First-principles data

Q: What does r2SCAN+rVV10 give for the MoTa7 (100) surface in I4/mmm, no. 139 (slab thickness = 11.5 Å)?
A: The work function is 4.91 eV.

Q: What does EAM (force field) give for the (001) surface of Ni4Al in I4/m (5.3 Å film)?
A: The surface energy is 2.12 J/m2.

Q: What does PET-MAD-S 1.6 (machine-learned potential) give for FMoNaO3 in P2_1/m, no. 11?
A: The volume is 13.4 Å³/atom.

Q: What does DFT-r2SCAN give for the PoSc (11-20) surface in P6_3/mmc, no. 194 (slab thickness = 6.0 Å)?
A: The mean distance to the nearest neighbour is 2.911 Å, the distance between the film's outermost nuclei is 4.700 Å and the shortest distance between two atoms is 2.837 Å.

Task: estimate the DFT-HSE06 result for the (010) surface of YbBr2 in Pnnm (10.1 Å film) (remark: 4f levels left out).
Answer: theoretical band gap 5.60 eV

Q: What does r2SCAN+D3(BJ) give for a sheet of Ta4WSe10 in Cm (1 layer)?
A: The cleavage energy is 0.46 J/m2.

Q: What does DFT-PBEsol give for the Bi2CaSn2 (001) surface in Cmcm, no. 63 (slab thickness = 9.2 Å)?
A: The density of states within about 0.2 eV of the Fermi level is 0.472 states/eV per atom.

Q: What does DFT-r2SCAN give for Sc2Se4Zn spinel?
A: The density is 4.691 g/cm³, the mean distance to the nearest neighbour is 2.535 Å, the lattice constant a is 11.01 Å and the mean distance from Zn to its 4 nearest neighbours is 2.467 Å.
Experimentally, it has a = 10.942 Å (powder XRD).

Q: What does DFT (LDA) give for Ca2O3V in Immm, no. 71?
A: The largest spin moment on one atom is 2.738 μB.

Q: What does DFT-r2SCAN give for Co2ZnZr2 in C2/m, no. 12?
A: The density is 7.788 g/cm³, the mean distance to the nearest neighbour is 2.465 Å and the mean distance from Zr to its 15 nearest neighbours is 2.989 Å.

Task: estimate the DFT-HSE06 result for Sn3Sb2Se6 in P-31m.
Answer: theoretical band gap 0.00 eV

Task: estimate the DFT-PBEsol result for the Al5HfRh6 (010) surface in Cmmm, no. 65 (slab thickness = 6.3 Å).
Answer: theoretical band gap 0.00 eV

Q: What does DFT-PBEsol give for a Sb dopant on a Sn site (Sb_Sn) (site 1 of 3) in ordered Sn0.3Ge0.6Si0.1 in Cm, no. 8 (site fraction 1/9)?
A: The density of states within about 0.4 eV of the Fermi level is 0.194 states/eV per atom.

Q: What does optB86b-vdW+U give for NiO in R-3m, no. 166?
A: The largest spin moment on one atom is 1.676 μB.
When NiO (R-3m) is measured, the ordered moment is 1.8 μB (NaCl type, rhombohedrally distorted, for Ni).

Q: What does DFT-r2SCAN give for As4B2In3P in Imm2, no. 44?
A: The energy of formation is 0.04 eV/atom.

Task: estimate the DFT (LDA) result for a freestanding sheet of I2Mg in R-3m, no. 166 (number of layers: 1).
Answer: electron affinity 3.28 eV

Task: estimate the DFT-r2SCAN result for ScAgGa in P-6m2.
Answer: lattice constant a 4.461 Å and lattice constant c 3.207 Å

Q: What does DFT-r2SCAN give for a Br dopant on an O site (Br_O) in delafossite AgGaO2 in R-3m, no. 166 (site fraction 1/14)?
A: The substitution energy is 4.27 eV.

Task: estimate the DFT-PBEsol result for Ta2AuAl in I4/mmm (remark: without LO-TO splitting).
Answer: top optical phonon 312 cm-1

Task: estimate the r2SCAN+SOC result for the Al2Pd8Sb (100) surface in C2/m, no. 12 (slab thickness = 19.8 Å) (remark: doubtful: it includes the strain energy of another functional's geometry).
Answer: surface energy 1.66 J/m2

Q: What does r2SCAN+SOC give for a Ta dopant on a Ti site (Ta_Ti) in Al2CuTi in Cm, no. 8 (site fraction 1/9)?
A: The density of states within about 0.4 eV of the Fermi level is 0.588 states/eV per atom.

Task: estimate the DFT-PBEsol result for AmClO in P4/nmm, no. 129 (remark: doubtful).
Answer: density of states within about 0.2 eV of the Fermi level 1.595 states/eV per atom and spin polarisation near the Fermi level 100 %

Q: What does DFT-PBEsol give for Ga2MnS3Te in P1, no. 1?
A: The largest spin moment on one atom is 4.086 μB.

Q: What does DFT-PBEsol give for a Br dopant on a S site (Br_S) in AgO4S in P-1, no. 2 (site fraction 1/6)?
A: The substitution energy is 7.38 eV.